Calculated properties

As measured, Bi2Te3 (R-3m) at ambient pressure has a volume of 33.95 Å³/atom (diffraction). GFN1-xTB (tight binding) gives rhombohedral bismuth(III) telluride [#166] (at 1.5 GPa) an average volume per atom of 29.6 Å³ per atom.

DFT-LDA gives monoclinic Cu2InScO4 [#10] an average volume per atom of 12.7 Å³ per atom.

r2SCAN+SOC predicts that Mg2HfPt3 [P4/mmm] has an average volume per atom of 16.6 Å³ per atom.

MACE-MPA-0 (machine-learned potential) predicts that WH [P63/mmc] (-1.5% biaxial strain in the (0001) plane) (remark: without LO-TO splitting) has an ω_max(Γ) of 1201 cm^-1.